TiNi$_2$Si$_2$ in No. 139, at 10 GPa
functional: SevenNet-0 (machine-learned potential)
volume: 12.4 Å³/atom

C7Si in R3m
functional: HSE06
volume: 6.7 Å³/atom

Ba$_2$CuO$_3$ in No. 71, -1% [001] uniaxial strain
functional: r2SCAN
volume: 17.0 Å³/atom

Na$_2$MgBrClI$_2$ in No. 71
functional: PBEsol
volume: 30.0 Å³/atom

KRhO$_2$ in No. 227
functional: PET-MAD-S 1.6 (machine-learned potential)
volume: 12.3 Å³/atom

MoSi$_2$ in No. 63
functional: r2SCAN-L
volume: 13.7 Å³/atom
experiment: MoSi2 (I4/mmm): volume = 13.42 Å³/atom (diffraction)

KTlO2 in P-3m1
functional: LDA
volume: 15.4 Å³/atom

In$_6$As$_2$PSb$_3$ in No. 12
functional: PET-MAD-S 1.6 (machine-learned potential)
volume: 25.1 Å³/atom